Calculated properties

Ba$_3$As (space group R$\bar{3}$m) / r2SCAN+rVV10 / total magnetic moment per atom: 0.00 μ_B/atom
VO$_2$ (space group C2/c) / r2SCAN+U / first-order pressure coefficient of the electronic gap: -19.1 meV/GPa / theoretical band-gap deformation potential dE_g/d ln V: 1.83 eV / theoretical direct-gap volume deformation potential a$_V$: 2.79 eV / volume dependence of the magnetic moment, ∂ln m/∂ln V: 0.09 / bulk modulus under hydrostatic loading: 95.7 GPa [experimental value: VO2 (monoclinic M1, P21/c): bulk modulus 194 GPa (single crystal, 300 K, single-crystal XRD equation of state)]
NaCaPuF$_6$ (space group P3) / r2SCAN+U / enthalpy of formation: -3.95 eV/atom
Cs$_2$PoO$_3$ (space group P$\bar{3}$) / r2SCAN+rVV10 shifted to the HSE06 gap / lowest photon energy with direct absorption coefficient α$_{dir}$ ≥ 1 μm⁻¹: 4.69 eV / theoretical absorption onset relative to the band gap: 0.20 eV / lowest photon energy with direct absorption coefficient α$_{dir}$ ≥ 10 μm⁻¹: 4.88 eV / α$_{dir}$(589 nm): 0.00 per μm / η$_{max}$ of an ideal 0.5 μm thick solar cell (direct transitions only): 0.0 %
Hf$_2$NiP (space group P2$_1$/m) / r2SCAN meta-GGA / bulk modulus K: 176 GPa
C$_{10}$H$_8$Cu$_3$I$_3$N$_2$S (space group P$\bar{1}$) / r2SCAN + SOC / VB spin splitting: 0.00 meV / coefficient α of the SOC-induced valence-band spin splitting: 0.00 eV Å / conduction-band spin splitting Δ$_c$: 0.00 meV / linear spin-splitting coefficient of the conduction band: 0.00 eV Å
Ni$_2$RhIr$_2$ (space group P$\bar{3}$m1) / r2SCAN meta-GGA / absorption cross section per unit volume of a small sphere in water from 400 to 700 nm: 8.8 μm²/μm³ / absorption cross section per unit volume of a small sphere in water from 700 to 1350 nm: 1.9 μm²/μm³
TiAgAl2 (space group P4/mmm) / r2SCAN meta-GGA (remark: metallic, and in good metals electrons carry most of the heat) / Pugh's ductility index (B/G): 1.81 / longitudinal speed of sound: 6.15 km/s / transverse wave speed c$_T$: 3.47 km/s / average sound velocity: 3.86 km/s / Debye temperature θ$_D$: 456 K / minimal lattice thermal conductivity (k$_{min}$): 1.1 W/(m K)